Calculated properties

Compound  Symmetry  System  Functional  Remark  Result  measured
Sc2InAlN4  P4/mmm, No. 123  point defect Sc_Al^0, supercell of 32 atoms  HSE  -  computed widest gap near the Fermi level 1.883 eV; computed gap between filled and empty levels 1.883 eV  -
MgTiNb2O8  C2, No. 5  point defect V_Nb^0 (4-fold site), supercell of 24 atoms  DD-r²SCANH  -  computed widest gap near the Fermi level 1.609 eV; net spin moment of the cell 5 μB; largest spin moment on one atom 1.112 μB  -
titanium dioxide-II  -  point defect Co_Ti, doped with 25% cobalt  HSE12  -  computed widest gap near the Fermi level 2.171 eV; computed gap between filled and empty levels 2.171 eV; net spin moment of the cell 1 μB; largest spin moment on one atom 1.064 μB  TiO2 (Pbcn): band gap 3.18 eV (powder, nanostructure, valence-loss EELS and UV-VIS diffuse reflectance)
AcHgO6I  P312  neutral I interstitial, 27-atom cell  mBEEF  -  computed widest gap near the Fermi level 0.688 eV; computed gap between filled and empty levels 0.546 eV  -
GdNbO4  C2/c  Ru substituting for Nb, 1 in 4  HSE  doubtful: a missing or small moment may come from starting with too little spin, or none  computed widest gap near the Fermi level 1.876 eV; computed gap between filled and empty levels 1.876 eV; net spin moment of the cell 29 μB  GdNbO4 (C2/c): optical gap 4.93 eV (from a fit that allows for excitons, at an unstated temperature, by diffuse reflectance, on a powder)
PtPdS4  P21/c, No. 14  point defect I_S (next to 2 Pd and 1 S), doped with 3.12% iodine  HISS  -  computed widest gap near the Fermi level 1.633 eV; computed gap between filled and empty levels 1.633 eV; net spin moment of the cell 1 μB; largest spin moment on one atom 0.494 μB  -
wurtzite gallium phosphide  P63mc, No. 186  point defect Bi_Ga, doped with 4.17% bismuth  HSE  -  computed widest gap near the Fermi level 1.243 eV; computed gap between filled and empty levels 1.243 eV  GaP (P63mc): band gap 2.19 eV (nanostructure, film, 10 K, photoluminescence excitation)
ordered In0.5Al0.5S  Pnma, No. 62  point defect Pb_In, doped with 25% lead  HSE  -  computed widest gap near the Fermi level 0.437 eV; computed gap between filled and empty levels 0.000 eV  -
LuBiO3  Cc  -  DD-RSH-CAM  -  computed widest gap near the Fermi level 4.789 eV; computed gap between filled and empty levels 4.789 eV  -
PtSi3P2  P1, No. 1  point defect B_Si (site 1 of 6), doped with 16.7% boron  HSE  -  computed widest gap near the Fermi level 0.542 eV; computed gap between filled and empty levels 0.000 eV  -
In5GaP3As3  Pmm2, No. 25  point defect N_P (site 3 of 3), 1 in every 6 substituted  HSE  -  computed widest gap near the Fermi level 0.542 eV; computed gap between filled and empty levels 0.542 eV  -
pyrite-type GeN2  Pa-3  Ga substituting for Ge, 1 in 8  HSE  -  computed widest gap near the Fermi level 3.536 eV; computed gap between filled and empty levels 0.000 eV  -
beta-Si3N4  P63/m  Al substituting for Si, 1 in 12  r²SCAN  doubtful: the moment doesn't fit the electron count, so bands are partly filled on this k-mesh  computed widest gap near the Fermi level 4.862 eV; computed gap between filled and empty levels 0.000 eV  undoped Si3N4 (amorphous): band gap 5.0 eV (298 K)
Y3Sc2Al2N7  C2/m  S substituting for N (next to 3 Al and 3 Y), 1 in 21  HSE  -  computed widest gap near the Fermi level 0.706 eV; computed gap between filled and empty levels 0.000 eV  -
Ba2Pd4SbS7  P1, No. 1  middle dopant pair  HSE  -  computed widest gap near the Fermi level 0.599 eV; computed gap between filled and empty levels 0.599 eV  -
orthorhombic bismuth metasilicate  Cmc21, No. 36  point defect Ti_Bi, 1 in every 8 substituted  SCAN0  -  computed widest gap near the Fermi level 3.538 eV; computed gap between filled and empty levels 3.538 eV; net spin moment of the cell 1 μB; largest spin moment on one atom 0.896 μB  -
ScSiGeTaO8  I-4m2, No. 119  point defect Nb_Ta, 1 in every 4 substituted  r²SCAN  -  computed widest gap near the Fermi level 3.684 eV; computed gap between filled and empty levels 3.684 eV  -
Zr2N2O  C2/m  neutral Zr vacancy (6-fold site), 30-atom cell  GGA-PBEsol  doubtful: the moment doesn't fit the electron count, so bands are partly filled on this k-mesh  computed widest gap near the Fermi level 1.486 eV; computed gap between filled and empty levels 0.000 eV  -
Ga8RhSe7  P-3m1, No. 164  pair in the far arrangement  HSE06+D3(BJ)  -  computed widest gap near the Fermi level 1.206 eV; computed gap between filled and empty levels 0.000 eV  -
LiSc2NbO6  R3, No. 146  point defect Ti_Nb, 1 in every 4 substituted  HSE  -  computed widest gap near the Fermi level 4.232 eV; computed gap between filled and empty levels 0.953 eV; net spin moment of the cell 1 μB  -
FrVN2  Fd-3m, No. 227  -  DD-PBE0  -  computed widest gap near the Fermi level 0.941 eV; computed gap between filled and empty levels 0.941 eV  -
NaLiSn2Br6  R3, No. 146  point defect V_Br^0 (site 2 of 2), supercell of 30 atoms  GGA-PBEsol  -  computed widest gap near the Fermi level 1.115 eV; computed gap between filled and empty levels 0.370 eV  -
In6NAs5  P3m1, No. 156  point defect In_As^0 (site 5 of 5), supercell of 36 atoms  B3PW91  doubtful  computed widest gap near the Fermi level 0.277 eV; computed gap between filled and empty levels 0.277 eV  -
In5GaTeSe5  P3m1, No. 156  -  GW (G0W0@r²SCAN)  -  computed widest gap near the Fermi level 1.212 eV; computed gap between filled and empty levels 1.212 eV  -
Ag6Mo2O7F3Cl  P3m1, No. 156  -  DD-r²SCANH  -  computed widest gap near the Fermi level 3.873 eV; computed gap between filled and empty levels 3.873 eV  -
MgCd5S6  R3, No. 146  point defect Zn_Cd (site 3 of 3), 1 in every 20 substituted  HSE  -  computed widest gap near the Fermi level 2.544 eV; computed gap between filled and empty levels 2.544 eV  -
ordered InP0.75As0.25  Pmm2, No. 25  -  DD-RSH-CAM  -  computed widest gap near the Fermi level 1.022 eV; computed gap between filled and empty levels 1.022 eV  -
TiSn3S4Se4  C2, No. 5  point defect Cl_Se (site 1 of 2), 1 in every 8 substituted  r²SCAN  -  computed widest gap near the Fermi level 0.493 eV; computed gap between filled and empty levels 0.000 eV  -
Cs6OTe2  P-3, No. 147  point defect Se_Te, 1 in every 6 substituted  DD-RSH-CAM  -  computed widest gap near the Fermi level 3.342 eV; computed gap between filled and empty levels 3.342 eV  -
triclinic CuWO4  P-1  Mn substituting for Cu, 1 in 4  r²SCAN  not the ground state; doubtful: the moment doesn't fit the electron count, so bands are partly filled on this k-mesh  computed widest gap near the Fermi level 1.030 eV; computed gap between filled and empty levels 0.000 eV  undoped CuWO4 (triclinic, wolframite-related, P-1): band gap 2.3 eV (300 K, optical absorption)
YSc4In3N8  C2/m, No. 12  -  HISS  -  computed widest gap near the Fermi level 2.684 eV; computed gap between filled and empty levels 2.684 eV  -
Bi2Si3O9  P63/m, No. 176  -  revTPSS  -  computed widest gap near the Fermi level 3.764 eV; computed gap between filled and empty levels 3.764 eV  -